Computed values

W2NbIr intermetallic in P4_2/mmc was studied in SevenNet-l3i5 (machine-learned potential), where its mean atomic volume equals 16.3 Å3/atom.

AgBGeO4 in I-4 was studied in r²SCAN, where its mean atomic volume equals 12.0 Å3/atom.

Within HSE06, InGa4P5 in I-4m2 is found to have a mean atomic volume of 21.4 Å3/atom.

Within PBEsol, Pt3In intermetallic in P6_3/mmc is found to have a mean atomic volume of 16.0 Å3/atom. As measured, Pt3In (Pm-3m) has a volume of 15.86 Å³/atom (diffraction).

Within r²SCAN, Mg2Sc6N (magnesium scandium nitride) in Fm-3m is found to have a mean atomic volume of 21.2 Å3/atom.

Within r²SCAN, AgIr7 intermetallic in P4/mmm (biaxial ε∥ = -1%, (110) plane) is found to have a mean atomic volume of 14.4 Å3/atom.

Mg2SeTe in R-3m was studied in PET-OMAD-S (machine-learned potential), where its mean atomic volume equals 22.9 Å3/atom.

titanium nitride (biaxial ε∥ = +1.2%, (111) plane) was studied in MEAM (force field), where its mean atomic volume equals 9.7 Å3/atom. In the lab, unstrained TiN (Fm-3m) shows a volume of 9.51 Å³/atom (diffraction).